Within r2SCAN+rVV10, YTaO4 (P21/c) is found to have a theoretical E_g^dir of 4.289 eV. In the lab, YTaO4 (C2/c) shows a band gap of 5.0 eV (transmittance).

An isolated sheet of GaSb was studied in LDA, where its electronic density of states near the Fermi level (within about 0.2 eV) equals 0.401 states/eV per atom.

Within LAK, YPb2BiO6 (Fm-3m) is found to have an average electron effective mass of 0.35 m₀.

SiTeO4 (Cmmm) was studied in PET-OMat-S (machine-learned potential), where its VRH shear modulus G equals 88.32 GPa, its polycrystalline Young's modulus (Hill) equals 227.8 GPa, its Voigt-Reuss-Hill Poisson ratio ν_VRH equals 0.290, its v_L (polycrystal) equals 7.422 km s⁻¹, its polycrystalline transverse sound velocity equals 4.038 km s⁻¹ and its Debye temperature derived from elastic moduli equals 599.0 K.

Within HSE06@PBE, K4CdP2 (R-3m) is found to have a theoretical band gap of 1.40 eV.

Within PBEsol, fluorite-type LaH2 (Fm-3m) (started as I4/mmm) is found to have a ρ_calc of 5.352 g cm⁻³, an avg. NN distance r_NN of 2.421 Å, a unit-cell edge length a of 5.592 Å and a minimum La–neighbor distance d_min of 2.421 Å. Experiment gives LaH2 (Fm-3m) a density of 5.14 g/cm³ (fcc) and a = 5.663 Å (fluorite).

CuAu-ordered Ga2PAs (P-4m2) (-1% (100) biaxial strain) was studied in PBE, where its volume equals 21.9 Å3/atom.

GaSbSTe2 (Pm) was studied in PBEsol, where its volume equals 28.2 Å3/atom.

BaSrHf2O6 (P4/mmm) (-2% axial strain in the [010] direction) was studied in r2SCAN, where its volume equals 14.1 Å3/atom.

RuPb2TaO6 (Fm-3m) was studied in r2SCAN (remark: doubtful: it includes the strain energy of another functional's geometry), where its heat of formation equals -1.87 eV per atom.

InGa5SbAs5 (P3m1) was studied in r2SCAN (remark: doubtful: it includes the strain energy of another functional's geometry), where its heat of formation equals -0.38 eV per atom.

Within rSCAN, an isolated sheet of In2PBr is found to have a theoretical band gap of 0.37 eV.